Calculated properties

| Formula | Symmetry | System | Functional | Result | measured |
|---|---|---|---|---|---|
| SrPtSn | P-62m | no spin | DFT-r2SCAN | average volume per atom 24.1 A^3/atom | SrPtSn (Pnma): volume 23.97 Å³/atom (diffraction) |
| potassium tetrachloridoferrate(III) | P1, No. 1 | - | r2SCAN+U+rVV10 | formation energy from the elements -1.46 eV/atom | - |
| Ca5P3H | P63/mcm, No. 193 | - | DFT-r2SCAN | formation energy from the elements -1.26 eV/atom | - |
| TlYSn2S4 | R-3m, No. 166 | - | DFT-r2SCAN | average volume per atom 26.1 A^3/atom | - |
| CaBe3O4 | C2221, No. 20 | - | DFT-r2SCAN | formation energy from the elements -2.95 eV/atom | - |
| TlAl2SbO6 | P-3, No. 147 | - | r2SCAN+rVV10 | incompressibility 55 GPa | - |
| Tl2FePdF6 | P4/mmm, No. 123 | - | r2SCAN+U | maximum local moment m_max 3.41 μB; magnetic polarization J 0.00 T; energy by which FM order is favored over the best competing order -180 meV per magnetic atom | - |
| Cs3AuSe2 | R-3c, No. 167 | - | DFT-PBE | formation energy from the elements -1.00 eV/atom | - |
| TiTaCo4Al2 | R-3m, No. 166 | - | DFT-r2SCAN | E_compound − E_competing phases 7 meV atom⁻¹; density of states at the Fermi energy 0.36 per eV per atom | - |
| Ra2YPaO6 | C2/m, No. 12 | - | DFT-r2SCAN | average volume per atom 17.3 A^3/atom | - |
| silver tantalate | R-3c, No. 167 | - | r2SCANh | calculated energy gap 3.17 eV | - |
| TiSiO4 | I41md | - | DFT-HSE06 | calculated energy gap 3.43 eV | - |
| CsCr3As3 | P21/m, No. 11 | - | r2SCAN+rVV10 | formation energy from the elements -0.31 eV/atom | - |
| SrPb4S5 | R-3m, No. 166 | - | DFT-HSE06 | calculated energy gap 1.26 eV | - |
| Cs2KInBr6 | Fm-3m, No. 225 | - | DFT-HSE06 | calculated energy gap 3.77 eV | - |
| PdRhSe2I2 | C2/m, No. 12 | - | rev-vdW-DF2 | total magnetic moment per atom 0.00 μB/atom | - |
| stannous chlorofluoride | Pnma, No. 62 | - | r2SCAN+rVV10 | mass per unit volume 4.35 g/cm³; E_compound − E_competing phases -5 meV atom⁻¹; E_coh per atom 3.74 eV/atom | - |
| Fe2ClF5 | C2 | - | a study of an altermagnet's splitting in HSE06 (with r2SCAN+U's k-mesh correction) | average altermagnetic spin splitting (HSE06) 0.071 eV | - |
| Rb2ScF5 | P4/mmm, No. 123 | - | DFT-HSE06 | calculated smallest direct band-gap energy Eg,dir 8.47 eV | - |
| RbNaBe2F6 | C2/c, No. 15 | - | DFT-PBEsol | average volume per atom 13.1 A^3/atom | - |
| CsTlIn2Te4 | I422, No. 97 | - | HSEsol | calculated energy gap 2.05 eV | - |
| RbAgPO4 | P2/c | - | DFT-r2SCAN | maximum local moment m_max 0.38 μB; magnetic polarization J 0.00 T; energy by which FM order is favored over the best competing order -59.2 meV per magnetic atom | - |
| Cu4NbS4Cl | P21, No. 4 | - | r2SCAN+rVV10 | formation energy from the elements -0.66 eV/atom | - |
| NbRh3 | Pm-3m | - | DFT-PBE | G 149 GPa; E 374 GPa | - |
| ThHfPt2 | P21/m, No. 11 | - | DFT-r2SCAN | mass per unit volume 15.46 g/cm³; E_compound − E_competing phases 28 meV atom⁻¹; E_coh per atom 7.15 eV/atom; density of states at the Fermi energy 0.56 per eV per atom | - |
| Cs2SrCaBr6 | C2/m | - | DFT-HSE06 | calculated smallest direct band-gap energy Eg,dir 5.77 eV | - |
| cubic rubidium fluosilicate | - | - | DFT-HSE06 | total magnetic moment per atom 0.00 μB/atom | - |
| lithium chromate(V) | Pmn21, No. 31 | - | DFT-r2SCAN | average volume per atom 10.4 A^3/atom | - |
| BaBiO2Br | Cmcm, No. 63 | - | DFT-PBE | formation energy from the elements -1.95 eV/atom | - |
| Si4Sb | R-3m | - | r2SCAN+rVV10 | total magnetic moment per atom 0.00 μB/atom | - |
| ScFe6Co6 | C2/m, No. 12 | - | DFT-r2SCAN | formation energy from the elements -0.16 eV/atom | - |
| Cs2O | Pnnm | - | DFT-HSE06 | calculated energy gap 2.36 eV | Cs2O (R-3m): band gap 2.0 eV (n-type) |